Simulation summary

formula; symmetry; system; theory; remark; energy of formation [eV per atom]; measured
KYTi2O6; Amm2; -; RPBE; doubtful: it includes the strain energy of another functional's geometry; -2.80; -
B2 TiCu; -; started as P4/mmm; GGA-PBEsol; doubtful: the run may have ended in a false, metastable or unconverged electronic or spin state; -0.04; TiCu (P4/nmm): formation enthalpy = -19.2 kJ/mol (powder, high-temperature calorimetry)
SrSnO3; P4/mbm; -; SCAN; doubtful: it includes the strain energy of another functional's geometry; -2.49; -
CoFe; R-3m; -; r2SCAN meta-GGA; doubtful: it includes the strain energy of another functional's geometry; 0.04; -
AlB4N5; R3m; -; GGA-PBE; doubtful: it includes the strain energy of another functional's geometry; -1.03; -
GeSc2Se2Te2; I-4m2; -; r2SCAN meta-GGA; -; -1.12; -
TiNb2N3; P-3m1; -; PET-OMAD-S (machine-learned potential); -; -1.45; -
ordered SbTe0.5Se0.5; P3m1; -; DFT-LDA; doubtful: it includes the strain energy of another functional's geometry; -0.15; -
Au3InSn; P2/m; -; GGA-PBEsol; -; -0.14; -
MgSnO2; P3m1; -; MACE-MPA-0 (machine-learned potential); -; -1.90; -
LaAu3GeAl; P2/m; -; r2SCAN meta-GGA; doubtful: it includes the strain energy of another functional's geometry; -0.59; -
CuScSn2O6; Amm2; -; GGA-PBEsol; -; -1.61; -
BaCaYSbO6; F-43m; -; MACE-MPA-0 (machine-learned potential); -; -2.73; -
SnGe6SeTe6; Cm; -; GGA-PBE; -; -0.13; -
příbramite (CuSbSe2); -; -; PBE+D3(BJ); -; -0.17; formation enthalpy = -98.4 kJ/mol, or -0.255 eV per atom (at 298 K, by electromotive force measurements)
ScBiO3; R32; -; DFT-LDA; doubtful: it includes the strain energy of another functional's geometry; -2.67; -
TiC3O8; C2; -; r2SCAN meta-GGA; -; -1.48; -
ordered InP0.4As0.4Sb0.2; R3m; -; GGA-PBE; doubtful: it includes the strain energy of another functional's geometry; -0.15; -
WO3; Pm-3m; -; r2SCAN meta-GGA; -; -2.22; formation enthalpy = -843 kJ/mol (ReO3 type)
Rb2TeO3; C2/m; -; GGA-PBE; -; -1.35; -
Pb3ZnS2Se2; Cm; -; r2SCAN+rVV10; -; -0.58; -
ordered HgS0.5Se0.5; Cc; -; PET-OMat-S+D3(BJ) (machine-learned potential); -; -0.17; -
CSi9; I-4m2; -; SevenNet-l3i5 (machine-learned potential); -; 0.15; -
HgMgSe2; P3m1; -; GGA-PBEsol; -; -0.70; -
NbWHf2O8; Cm; -; GGA-PBE; doubtful: it includes the strain energy of another functional's geometry; -2.85; -
V4BiO10; C2/m; -; PBE+U; -; -2.27; -
ordered In0.6Ga0.4Sb0.6As0.4; Imm2; -; PET-OMat-S (machine-learned potential); -; -0.16; -
Al3Ti2N3O4; I-4m2; -; SevenNet-l3i5 (machine-learned potential); -; -1.44; -
Ga3PAsSb; Cm; -; PBE+D4; -; -0.25; -
B31 NiSi; -; -; GGA-PBE; -; -0.50; formation enthalpy = -20.6 kcal/mol (298 K)
TiNb3CN3; P4/mmm; -; PET-OMat-S (machine-learned potential); -; -1.00; -
ordered PbHf0.5Zr0.5O3; I4mm; -; MACE-MPA-0 (machine-learned potential); -; -2.65; -